Calculated properties

[PBEsol] Mn5Pt [Cmmm, orthorhombic], shear strain of +1.12% between the [001] and [100] directions (remark: doubtful: the result may have an error that comes from the set-up or the analysis): largest spin moment on one atom = 2.523 μB
[HSE06] CuFeCl3I [P1] (remark: not the ground state): largest spin moment on one atom = 3.936 μB
[HSE06] AgCuFe2O4 [P-6m2]: largest spin moment on one atom = 4.216 μB
[PBE0] LiCrTe2 [P-3m1], spins up-up-down: largest spin moment on one atom = 3.321 μB, energy relative to the parallel start = -6.613 meV per Cr atom; vs experiment: LiCrTe2 (P-3m1): ordered moment 2.36 μB (for Cr, 4 K, neutron powder diffraction)